crystal & symmetry & case & theory & result & expt. \\
\hline
(100)-oriented tetragonal CrSb2Zr5 surface & No. 140 & - & r2SCAN & specific surface energy 1.3 J/m2 & - \\
Ta5Ge3B & P63/mcm & - & Meep, on r2SCAN & WGP extinction ratio at 365 nm 32.1 dB; WGP transmission T (λ = 365 nm) 65 % & - \\
tetragonal InNi2Tm2 & No. 127 & - & r2SCAN & E_f -0.6 eV atom⁻¹ & - \\
(0001)-oriented rhombohedral ordered In0.5Al0.5O surface & No. 166 & - & r2SCAN & specific surface energy 0.6 J/m2 & - \\
tetragonal ordered Mg0.5Cd0.5S & No. 122 & - & HSEsol & E_f -1.2 eV atom⁻¹ & - \\
orthorhombic Cu3S2Se2V & No. 35 & - & r2SCAN & average volume per atom 21 Å^3/atom & - \\
delafossite-type CuNdO2 & - & - & r2SCAN & ρ 5.78 g/cc; decomposition energy (negative if stable) 38 meV per atom & - \\
spinel Sc2Se4Zn & - & start: HSE06 & G0W0@HSE06 (with r2SCAN's spin-orbit coupling added) & min. E_g^dir (G0W0+SOC, HSE06 start) 1.57 eV; excess of the smallest direct quasiparticle bandgap over the fundamental one in one-shot GW from HSE06, with spin–orbit interaction 0.00 eV & - \\
cubic AlCHf3 & No. 221 & - & r2SCAN & net spin moment 0.0 μB/atom & - \\
orthorhombic Ag4Ga4Sr3 & No. 71 & - & LDA & calculated VBM–CBM gap 0.0 eV & - \\
tetragonal NiTiY & No. 129 & - & PBEsol & average volume per atom 19 Å^3/atom & - \\
Li2CaGeO4 & I-42m & - & r2SCAN & κ_L along the highest-κ direction at 300 K (r2SCAN, BTE) 8.84 W m-1 K-1 & - \\
Sr2ZnIrO6 & I4/m & - & r2SCAN & ρ 7.11 g/cc; decomposition energy (negative if stable) -27 meV per atom; E_coh per atom 4.93 eV atom⁻¹ & - \\
hexagonal Bi3Ge3Y10 & No. 189 & - & r2SCAN & shear modulus 43 GPa; E-modulus 106 GPa & - \\
triclinic O31Sr16V8 & No. 1 & - & r2SCAN+U & E_f -3.0 eV atom⁻¹ & - \\
hexagonal Ba3CaO9TiW & No. 186 & - & HSE06 & net spin moment 0.0 μB/atom & - \\
CaCu5-type LaNi5 & No. 191 & - & r2SCAN, Reuss's bound at 300 K & bulk modulus (Reuss bound) at 300 K calculated with r²SCAN 139.0 GPa & bulk modulus 126.8 GPa (single crystal) \\
rhombohedral As2CdK4 & No. 166 & - & HSE06+D3 & E_f -0.5 eV atom⁻¹ & - \\
trigonal Mg2O3Zn & No. 164 & - & r2SCAN's bands fitted to HSE06's (with spin-orbit coupling) & input bandgap (HSE06+SOC) 4.96 eV & - \\
tetragonal GeIn2S & No. 122 & - & G0W0@r2SCAN & G0W0 Fermi surface complexity factor for holes 1.8; single-shot GW effective mass of holes in the lightest direction 0.93 m_e; G₀W₀ quasiparticle hole mass in the direction of largest mass 1.35 m_e; assured hole complexity factor (G0W0) 1.8; assured DOS mass m_d* for holes from G₀W₀ 1.72 m_e & - \\
Ba2Rh2Sn & C2/c & - & r2SCAN & average volume per atom 27 Å^3/atom & - \\
trigonal As2Be2Ca & No. 164 & - & r2SCAN & lattice thermal conductivity along the a axis at 300 K from the Boltzmann transport equation with r2SCAN 31.12 W m-1 K-1; r2SCAN lattice thermal conductivity κ_L in the b direction at 300 K from the phonon Boltzmann equation 31.12 W m-1 K-1; κ_L,c(300 K) from DFT (r2SCAN) + phonon BTE 15.76 W m-1 K-1; phonon MFP at 50% of cumulative κ_L at 300 K from the Boltzmann transport equation with r2SCAN 51.3 nm; isotope-pure κ_ph at T = 300 K, averaged over directions (BTE, r2SCAN) 26.38 W m-1 K-1; relative weight of four-phonon processes in the scattering of heat-conducting phonons at 300 K (r2SCAN Boltzmann transport) 12.4 % & - \\
tetragonal Al2Se2Te & No. 109 & - & r2SCAN+rVV10 & ρ 4.00 g/cc; decomposition energy (negative if stable) -15 meV per atom; E_coh per atom 3.93 eV atom⁻¹ & - \\
hexagonal LiNbO2 & No. 194 & - & r2SCANh & static relative permittivity 14 & - \\